Calculated properties

- tetragonal BaCuAs in I4_1md, no. 109: DFT-PBEsol energy of formation -0.74 eV/atom
- trigonal In5AlAs4Sb2 in P3m1, no. 156: PET-OMAD-S (machine-learned potential) elastic constant C44 20.89 GPa, Poisson's ratio (Hill average) 0.302, Vickers hardness (empirical estimate) 3.426 GPa, longitudinal speed of sound in a polycrystal 3.849 km/s, transverse speed of sound in a polycrystal 2.050 km/s, elastic Debye temperature 221.1 K
- FePt3Ni2 in P1, P1 order: DFT-r2SCAN density 15.56 g/cm³, mean distance to the nearest neighbour 2.561 Å, lattice constant a 5.401 Å, lattice constant b 5.955 Å, lattice constant c 5.974 Å
- tetragonal PbCaSn2O6 in P4/mmm, no. 123: SCAN+rVV10 mean electron mass 0.27 m_e
- tetragonal LaY2Co2B2O3 in I4/mmm, no. 139, under biaxial strain of +0.5% in the (001) plane: DFT-PBEsol density of states within about 0.2 eV of the Fermi level 0.357 states/eV per atom, energy relative to the unstrained cell 0.637 meV/atom, mean in-plane stress, positive in tension 1.778 GPa
- orthorhombic CrB in Cmcm, no. 63, under +3% shear between [001] and [100]: DFT-r2SCAN mean distance to the nearest neighbour 1.943 Å, shortest distance from B to its first shell of neighbours 1.769 Å, longest distance from B to its first shell of neighbours 1.769 Å
- tetragonal ordered In0.8Ga0.2N in I-4m2, no. 119: vdW-DF-C09 calculated band gap 0.00 eV; vs lab value: In0.8Ga0.2N (alloy, P63mc): band gap 0.98 eV (film, 10 K, photoluminescence)
- high-pressure clinoenstatite (MgSiO3), +2% biaxial (100) strain at constant perpendicular cell length: PET-MAD-S 1.6 (machine-learned potential) energy relative to the unstrained cell 7.265 meV/atom, mean in-plane stress, positive in tension 5.468 GPa
- ZrTa3Si3Ge in Pm: PET-OMat-S (machine-learned potential) volume 16.3 Å³/atom
- Rb2PbSe2O8 in R-3m: DFT-r2SCAN hole mass (harmonic mean over directions) 2.775 m_e, shear modulus (Hill average) 20.32 GPa, Young's modulus (Hill average) 52.73 GPa, elastic constant C11 70.23 GPa, elastic constant C12 34.12 GPa
- tetragonal NpSi3 in P4/mmm, no. 123: DFT-r2SCAN energy of formation -0.29 eV/atom
- Cu2Cd2SSe3 in Cmmm, on the lattice of Cu2Ge2SSe3: DFT-r2SCAN density of states within about 0.2 eV of the Fermi level 0.465 states/eV per atom
- monoclinic Zn2HgS2Te in Cm, no. 8: PET-MAD-S 1.6 (machine-learned potential) bulk modulus 57 GPa
- rhombohedral LuAuO2 in R-3m, no. 166: vdW-DF-C09 bulk modulus 132 GPa
- orthorhombic Pt5Al in Cmmm, no. 65: EAM (force field) shear modulus (Hill average) 61.04 GPa, Young's modulus (Hill average) 169.6 GPa, Poisson's ratio (Hill average) 0.389, longitudinal speed of sound in a polycrystal 4.272 km/s, transverse speed of sound in a polycrystal 1.818 km/s, elastic Debye temperature 248.0 K
- rhombohedral Y3O2 in R-3m, no. 166: DFT-r2SCAN elastic constant C44 47.70 GPa, Poisson's ratio (Hill average) 0.268, longitudinal speed of sound in a polycrystal 5.493 km/s, transverse speed of sound in a polycrystal 3.092 km/s, elastic Debye temperature 391.0 K
- HfZrTiVS8 in P2/m, on the lattice of HfZrTiSnS8: r²SCAN+rVV10 density of states within about 0.4 eV of the Fermi level 0.265 states/eV per atom, spin polarisation near the Fermi level 69.65 %, largest spin moment on one atom 1.306 μB
- monoclinic Hg5ZnS4TeSe in Pm, no. 6: DFT-r2SCAN mean distance from the Hg site to its 4 nearest neighbours 2.626 Å
- tetragonal PbWF6 in I4/m, no. 87: DFT-r2SCAN volume 20.4 Å³/atom
- AgNCO in R3m: vdW-DF2 (remark: without LO-TO splitting) top optical phonon 2115 cm-1
- cubic Cr3Pd in Pm-3n, no. 223: AM05 calculated band gap 0.00 eV
- rhombohedral GaBN2 in R3m, no. 160: DFT-r2SCAN elastic constant C13 111.8 GPa, elastic constant C33 690.3 GPa, elastic constant C44 125.9 GPa, Poisson's ratio (Hill average) 0.292, Vickers hardness (empirical estimate) 18.34 GPa, longitudinal speed of sound in a polycrystal 8.898 km/s
- CdSnSSe in P63mc: r²SCAN+rVV10 volume 29.1 Å³/atom
- tetragonal TaRhCo2 in P4/mmm, no. 123: PET-OMat-S (machine-learned potential) bulk modulus 239 GPa
- tetragonal SrAg6As2 in P4/mmm, no. 123, pressurized to 12 GPa: DFT-r2SCAN change in volume -11.01 %
- monoclinic Sr2MnWO6 in P2_1/c, no. 14, under biaxial strain of +0.8% in the (100) plane: DFT-PBEsol (remark: not the ground state) net moment 0.50 μB/atom
- half-Heusler ScNiSb: AM05+U bulk modulus 115 GPa
- tetragonal LaNbO4 in I4_1/amd, no. 141: DFT-HSE06 volume 16.4 Å³/atom; vs lab value: LaNbO4 (C2/c): volume 13.85 Å³/atom (diffraction)
- trigonal Hf4TiS4Se6 in P3m1, no. 156: DFT-HSE06 calculated smallest direct gap 0.891 eV
- Cd3Mg3S2Te4 in P3m1: DFT-PBEsol density 4.515 g/cm³, mean distance to the nearest neighbour 2.637 Å, lattice constant a 4.407 Å, lattice constant c 21.53 Å, mean distance from the Mg site to its first shell of neighbours 2.668 Å
- Pt3Pd5 in I-4m2: EAM (force field) shear modulus (Hill average) 62.52 GPa, Young's modulus (Hill average) 173.3 GPa, elastic constant C11 306.6 GPa, elastic constant C12 226.6 GPa, elastic constant C13 226.8 GPa, elastic constant C33 305.7 GPa
- monoclinic Pt2VS6 in C2/m, no. 12: PBEsol+DMFT largest lasting moment of a d shell in the paramagnet 1.111 μB, largest instantaneous moment of a d shell 1.935 μB, mass enhancement of the quasiparticles 1.992